DFT results

BEEF-vdW gives rock-salt stannous telluride an atomic volume of 34.1 Å³ per atom. In the lab, SnTe (Fm-3m) shows a volume of 31.11 Å³/atom (diffraction).

vdW-DF-cx gives hexagonal iridium trisilicide (space group P6₃mc, hexagonal) an E_form of 0.09 eV/atom.

RPBE predicts that tetragonal FeBaSi₄O₁₀ (space group P4/ncc, tetragonal) has a stiffness matrix element C33 of 86.5 GPa, a stiffness matrix element C44 of 14.1 GPa and a stiffness matrix element C66 of 36.3 GPa.

rev-vdW-DF2 predicts that half-Heusler BiPtLu (space group F4̄3m, cubic) has an E_form of -0.96 eV/atom.

r²SCAN0 gives beta-carborundum a stiffness matrix element C33 of 435 GPa, a stiffness matrix element C44 of 274 GPa and a stiffness matrix element C66 of 274 GPa. In experiments on it, the C44 is 256 GPa (zinc blende (3C, beta), quoted earlier experiment).

PBE0 predicts that orthorhombic La-4310 (space group Cmce, orthorhombic) has a net magnetization of 0.24 μ_B/atom.

revPBE gives orthorhombic dicadmium stannate a unit-cell edge length a of 5.687 Å, a b-axis length of 10.205 Å and a lattice parameter c of 3.261 Å. As measured, it has a = 5.546, b = 9.888, c = 3.193 Å (diffraction, on the paper's own axes).

BLYP gives zircon-type holmium vanadate an isotropic modulus of rigidity of 50.3 GPa, an E_iso of 133 GPa, an isotropic Poisson's ratio of 0.322, a stiffness matrix element C11 of 223 GPa, a stiffness matrix element C12 of 42.2 GPa and a stiffness matrix element C13 of 80.2 GPa. When HoVO4 (I41/amd) is measured, the C11 is 246.4 GPa.

PBE+D3 gives tetragonal Na3SbS4 (space group P-421c) (remark: without LO-TO splitting) a highest Γ-point phonon frequency of 381 cm⁻¹.

MS2 gives hexagonal holmium manganite (space group P6₃cm, hexagonal) an atomic volume of 12.1 Å³ per atom. As measured, HoMnO3 (P63cm) has a volume of 12.43 Å³/atom (diffraction).

PBE+D3 predicts that L12 scandium trialuminide has a unit-cell edge length a of 4.049 Å. Measurements on ScAl3 (Pm-3m) find a = 4.103 Å (L12 ordered cubic, 300 K).

r²SCAN0 predicts that β-gallium monosulfide (space group P6₃/mmc, hexagonal) has a total (electronic + ionic) dielectric constant of 7.2. Measurements on GaS (P63/mmc) find a static permittivity of 8.63 (average over crystal directions).

DFT (LDA) predicts that NaCl-type potassium bromide has an atomic volume of 32.4 Å³ per atom. In experiments on KBr (Fm-3m), the volume is 35.69 Å³/atom (diffraction).

HSEsol gives alpha-alane (aluminum trihydride) a calculated E_gap of 3.62 eV. Measurements on it find an optical gap of 3.72 eV (powder, UV-vis diffuse reflectance absorption edge).

RPBE gives cubic perovskite KMnF3 (space group Pm-3m) an atomic volume of 16.3 Å³ per atom. In the lab, KMnF3 (Pm-3m) shows a volume of 14.70 Å³/atom (298 K, diffraction).

r²SCAN+rVV10 predicts that rock-salt PbTe (space group Fm-3m) has a highest phonon frequency as q → 0 including the nonanalytic term of 119 cm⁻¹ and an ωLO(Γ) of 119 cm⁻¹. Experimentally, it has a zone-centre LO phonon of 114 cm⁻¹ (NaCl type, 300 K).

hybrid DFT (HSE06) predicts that orthorhombic titanium(III) oxybromide (space group Pmmn, orthorhombic) (structure optimized with r2SCAN+rVV10+U) has a calculated min. direct gap of 2.32 eV. In experiments on TiOBr (Pmmn), the band gap is 1.65 eV.

revPBE+D3 gives calcite CaCO3 (space group R-3c) an electronic part of the relative permittivity (εel) of 2.72. Experimentally, CaCO3 (R-3c) has an electronic permittivity of 2.182 (calcite, along c, extrapolated from visible refractive index, refractive index dispersion).

revPBE+D3 gives hexagonal Ga₃Nd₃Ge₂O₁₀S₃ (space group P6̄2c, hexagonal) an E_form of -2.12 eV/atom.

revTPSS gives otavite (cadmium(II) carbonate) a calculated min. direct gap of 3.81 eV.

r²SCAN+U gives BaHo2CuO5 (space group Pnma) (remark: 4f moments left out) a spin magnetic moment of Cu of 0.65 Bohr magnetons.

LAK predicts that Cs2HgCl4 (space group Pnma) has an atomic volume of 35.8 Å³ per atom. In experiments on Cs2HgCl4 (Pnma), the volume is 35.76 Å³/atom (295 K, diffraction).

DFT (LDA) gives monoclinic cadmium tetraphosphide (space group P2₁/c, monoclinic) a unit-cell edge length a of 5.172 Å, a b-axis length of 5.075 Å, a lattice parameter c of 7.541 Å and a ∠(a, c) of 99.34 °. Experimentally, it has a = 5.27, b = 5.19, c = 7.66 Å (X-ray diffraction, on the paper's own axes).

RPBE predicts that A-type dicerium trioxide has an E_form of -3.13 eV/atom. Experimentally, Ce2O3 (P-3m1) has a formation enthalpy of -1812 kJ/mol (powder, 298.15 K, solution calorimetry in HCl).